With PET-OMat-S (machine-learned potential), we obtain for WO3 (P4/nmm) a volume of 14.3 Å³/atom. Experiment gives it a volume of 13.83 Å³/atom (diffraction).

With LAK, we obtain for C substituting for N (site 3 of 3) in HfTi4N5 (R-3m) (20% C) a density of states within about 0.4 eV of the Fermi level of 0.363 states/eV per atom.